r2SCAN meta-GGA run on nickel antimonide Ni₃Sb [No. 221], (111)-oriented surface (remark: on (111), nearest to Ni) finished: dissociation barrier of adsorbed H₂S (r2SCAN) = 0.07 eV, r2SCAN transition-state energy for H₂S dissociation = -0.24 eV, r2SCAN dissociative adsorption energy of H₂S (adjacent fragments) = -1.47 eV
r2SCAN meta-GGA run on CoP [P21/c] finished: volume = 11.8 A^3/atom; vs measured: CoP (Pnma): volume 11.66 Å³/atom (diffraction)
r2SCAN meta-GGA run on TaSiSb [P4/nmm] finished: E_f = -0.32 eV per atom
r2SCAN meta-GGA run on Ga₅V₄O₁₆(AsO₄)·H₂O [No. 1] finished: E_f = -2.05 eV per atom
r2SCAN+U run on CaYNiTaO6 [Pc] finished: E_f = -3.13 eV per atom
r2SCAN+U run on dicalcium ferrite [No. 55] finished: E_f = -2.41 eV per atom; vs measured: Ca2Fe2O5 (Pnma): formation enthalpy -511.3 kcal/mol (298 K)
DFT (PBEsol) run on Ca₈Pa₇TeF₄₈(100) surface [No. 225] finished: surface energy per unit area = 0.27 J m⁻²
vdW-DF3-opt2 run on Ga(OH)₂F [No. 14] finished: density = 3.77 g cm⁻³, decomposition energy ΔE_d (compound minus competing phases) = 30 meV atom⁻¹
r2SCAN meta-GGA run on skutterudite cobalt triarsenide finished: bulk elastic modulus = 124 GPa; vs measured: bulk modulus 101 GPa (skutterudite)
r2SCAN+rVV10 run on HgSn(BO₃)₂ [No. 148] finished: energy separation to the next conduction band at the CBM = 3.49 eV, minimum splitting between the top two valence bands near the VBM = 0.27 eV, minimum eigenvalue of the hole effective-mass tensor = 1.51 m₀, effective hole mass m_h* along the direction of largest mass = 4.30 m₀, splitting between the spin-up and spin-down valence band maxima = 0.00 eV, separation ΔE between the top valence band and the next lower band at the hole band edge = 0.66 eV
r2SCAN meta-GGA run on Y₁₂O₁₂(CN₂)₄TeSe [No. 164] finished: E_f = -2.63 eV per atom
r2SCAN meta-GGA run on palladium copper sulfide Pd₃Cu₂S [No. 213] finished: volume = 14.8 A^3/atom
a learned potential, on a structure that the potential relaxed and DFT didn't run on titanium beryllium silicide Ti₂Be₁₅Si₂ [No. 166] finished: mean atomic volume of the structure optimised with a machine-learned potential and not with DFT = 9.32 A^3/atom, formation energy from a machine-learning potential on its own relaxed structure without DFT relaxation = -0.093 eV per atom, MLIP energy above competing phases (MLIP-relaxed structure, no DFT relaxation) = 84 meV atom⁻¹
r2SCAN meta-GGA run on magnesium cadmium sulfide MgCd₃S₄ [No. 215] finished: ε_elec from r2SCAN = 4.94
r2SCAN+rVV10 run on calcium zinc titanium oxide Ca₂ZnTiO₅ [No. 62] finished: E_f = -3.01 eV per atom
r2SCAN+rVV10 run on sodium scandium chloride Na₃ScCl₆ [No. 193] finished: shear modulus = 10 GPa, Young's modulus (Y) = 25 GPa
r2SCAN meta-GGA run on omega-tungsten diboride(101̄2) surface, slab: large finished: r2SCAN-calculated adsorption energy E_ads for H₂O = -0.91 eV, r2SCAN-calculated adsorption energy E_ads for NH₃ = -1.47 eV, adsorption energy of H₂O relative to that of NH₃ at the r²SCAN level = 0.55 eV
r2SCAN+rVV10 run on ZnNiIn₄Al₄F₃₀ [No. 2] finished: shear modulus = 40 GPa, Young's modulus (Y) = 91 GPa
r2SCAN meta-GGA run on BaLaAlSnO6 [F-43m] (remark: or more) finished: conduction-band effective mass = 50.00 m₀
r2SCAN+rVV10 run on germanium selenide [No. 62] finished: magnetic moment per atom = 0.00 μ_B/atom
HSE06 hybrid DFT run on GaZrAsO6 [P312], neutral O vacancy, O-rich finished: ΔE_f = 4.06 eV
r2SCAN meta-GGA run on BaScO₂F [No. 123] finished: bulk elastic modulus = 128 GPa
G0W0 with spin-orbit coupling run on sodium mercury telluride Na₈HgTe₄ [No. 123] finished: calculated energy gap = 2.25 eV
r2SCAN+rVV10 run on Zr6ZnSb [Fm-3m] finished: shear modulus = 48 GPa, Young's modulus (Y) = 125 GPa
r2SCAN+rVV10 run on indium aluminum arsenide In₂Al₃As₅ [No. 31] finished: bulk elastic modulus = 70 GPa
r2SCAN meta-GGA run on AlSi₂B₄O₅N₄(OH) [No. 1] finished: magnetic moment per atom = 0.00 μ_B/atom
r2SCAN+rVV10 run on barium tin oxide Ba₆SnO₂ [No. 12], (111)-oriented surface finished: surface energy per unit area = 0.33 J m⁻²
DD-r2SCANH with spin-orbit coupling run on indium chromium niobium oxide InCrNbO₇ [No. 2] finished: DD-r2SCANH minimum direct gap minus fundamental gap = 0.05 eV
r2SCAN meta-GGA run on Rb2HfF6 [P-3m1] finished: density = 4.99 g cm⁻³, decomposition energy ΔE_d (compound minus competing phases) = -21 meV atom⁻¹, atomization energy per atom = 5.16 eV per atom
r2SCAN+rVV10 run on CsTh₂As₂P [No. 164] finished: volume = 31.9 A^3/atom
HSE06 hybrid DFT run on barium strontium oxide Ba₃SrO₄ [No. 221] finished: calculated minimum direct energy gap = 3.46 eV
r2SCAN meta-GGA run on calcium platinum arsenide CaPt₂As [No. 62], (201)-oriented surface (remark: on (201), next to Pt) finished: ΔE‡_diss from CH₄(g) (r²SCAN) = 1.09 eV, dissociation barrier of adsorbed CH₄ (r2SCAN) = 1.31 eV, r2SCAN transition-state energy for CH₄ dissociation = 1.09 eV